AlScIn2N4 (Pm), oxygen-on-nitrogen substitution (next to 3 In and 1 Sc), with 12.5% oxygen by PBEsol → unit cell dimension a 5.904 Å, unit-cell parameter b 3.378 Å, c lattice constant 5.917 Å, mean dopant–neighbour distance over the 4 closest atoms 2.131 Å, volume change per atom 1.000 %
Ta2MoO8, sheet by PBE → calculated E_gap 1.89 eV
ZnCuSe2 (11-20) surface (R3m), thickness t = 3.9 Å by PBEsol → surface energy 0.44 J m⁻²
WO3 (Pm-3m), neutral W vacancy, 32-atom cell by PBE → net spin magnetisation per cell 6 μB, max. atomic spin moment m_s 0.735 μB
Cd3Se2Te (10-10) surface (P63mc), thickness t = 3.8 Å by PBEsol → ionization energy 5.34 eV
Zn5Se2Te3 (R3m), (11-20) surface, 8.5 Å film by WC → EA 3.51 eV
Cu2Ni (100) surface (Immm), thickness t = 3.7 Å by r²SCAN → electron work function 4.44 eV
Sn2SSe3 (C2/m) by PET-MAD-S 1.6+D3(BJ) (machine-learned potential) → volume per atom 25.4 A^3/atom
WVO4 (Cmmm), (010) surface, 13.5 Å film by LDA → surface energy 1.20 J m⁻²
NbTa2Te6 (010) surface (C2/m), thickness t = 7.2 Å by r²SCAN → average DOS within approximately ±0.2 eV of the Fermi level 0.515 states/eV per atom
MoWS2Se2 (Cm), free-standing 2D crystal, thickness 1 layer by LDA → ionization energy 5.67 eV
InTe (R3m), free-standing 2D crystal, N = 2 layers by PBEsol+D3(BJ) → cleavage energy E_cl 0.56 J m⁻²
FeCo (100) surface (Cmmm), thickness t = 8.3 Å by LDA → net spin moment 2.14 μB per atom
NiCo3Si8 (Pm-3m), neutral missing cobalt atom, 24-atom simulation cell by WC → average DOS within approximately ±0.4 eV of the Fermi level 0.271 states/eV per atom
CsCdF3 (R-3m), under +3% of biaxial strain in the (111) plane (on the ordered crystal's own axes) by HSE06@PBE → calculated maximum gap around the Fermi energy 5.162 eV, calculated highest occupied to lowest unoccupied eigenvalue gap 5.162 eV
Ga5As4Bi (Cm), selenium-on-arsenic substitution (site 2 of 2), 1/12 substitution by r²SCAN → calculated highest occupied to lowest unoccupied eigenvalue gap 0.000 eV
TiZnO2Cl2 (Pmm2), free-standing 2D crystal, N = 3 layers by PBE+D3(BJ) (remark: doubtful) → ionization energy 6.61 eV
Mg6As2BiSb (Fmm2), silicon-on-arsenic substitution, 1/10 substitution by r²SCAN (remark: doubtful: it includes the strain energy of another functional's geometry) → energy of substitution 2.15 eV
4H-SiC (P63mc) by PET-OMAD-S (machine-learned potential) → volume per atom 10.4 A^3/atom [measured: SiC (R3m): volume = 10.35 Å³/atom (diffraction)]
MgLiAs (100) surface (P4/nmm), thickness t = 11.8 Å by PBEsol → electron work function 3.68 eV
h-MgO (P63/mmc) by PBEsol → calculated E_gap 3.19 eV [measured: MgO (Fm-3m): band gap = 7.83 eV]
rutile IrO2 (001) surface, thickness t = 7.9 Å by PBEsol → average DOS within approximately ±0.2 eV of the Fermi level 0.882 states/eV per atom
CdMgTeS (Cm) by LDA → calculated E_gap 1.29 eV
WAlBi (I4mm), neutral W vacancy, 27-atom cell by PBE → mean radial displacement of the defect's first coordination shell (positive outward) 0.014 Å, maximum host-atom displacement 0.138 Å
Ti2SrBaO6 (I4mm) by SevenNet-0 (machine-learned potential) (remark: doubtful: the cell and its end members may not have kept one structure) → mixing energy relative to BaTiO3 and SrTiO3 in the P4mm structure 9.231 meV per atom
W4S7Se (P3m1), As substituting for Se, 1 in 4 by PBE+D3(BJ) → unit cell dimension a 3.170 Å, c lattice constant 24.36 Å, mean dopant–neighbour distance over the 3 closest atoms 2.554 Å, volume change per atom -0.305 %
Al4Ni3 (110) surface (C2/m), thickness t = 10.8 Å by rev-vdW-DF2 → average DOS within approximately ±0.2 eV of the Fermi level 0.533 states/eV per atom
NbTiCN (11-20) surface (R3m), thickness t = 9.3 Å by PET-OMAD-S (machine-learned potential) → surface energy 3.12 J m⁻²
TlNiFeS2 (100) surface (I-4m2), thickness t = 3.7 Å by PBEsol (remark: not the ground state) → average distance from each atom to its closest neighbor 2.315 Å, film thickness measured between the outermost atomic centers 2.894 Å, shortest nearest-neighbor distance 2.128 Å
PbHfSi4N8 (P1) by PBE (remark: doubtful) → average high-frequency dielectric constant 7.351
delta-HfN, neutral missing nitrogen atom, 32-atom simulation cell by PBE → mean radial displacement of the defect's first coordination shell (positive outward) -0.011 Å, maximum host-atom displacement 0.029 Å
Bi2InTl (100) surface (Pmma), thickness t = 9.7 Å by r²SCAN → calculated E_gap 0.00 eV